Benchmark for Cu2Mn3O8 (C2/m)

Volume: calculated: r2SCAN+rVV10 9.89 Å³/atom; PBE+U 10.58 Å³/atom; r2SCAN 10 Å³/atom; HSE06 10.04 Å³/atom; PBE 10.28 Å³/atom; r2SCAN+U 10.08 Å³/atom | expt.: 10.04 Å³/atom (diffraction)
Density: calculated: HSE06 5.34 g/cm³; r2SCAN+U 5.33 g/cm³; r2SCAN+rVV10 5.43 g/cm³; PBE+U 5.07 g/cm³; PBE 5.22 g/cm³; r2SCAN 5.36 g/cm³ | expt.: 5.23 g/cm³ (monoclinic, single crystal, directly measured density, not X-ray)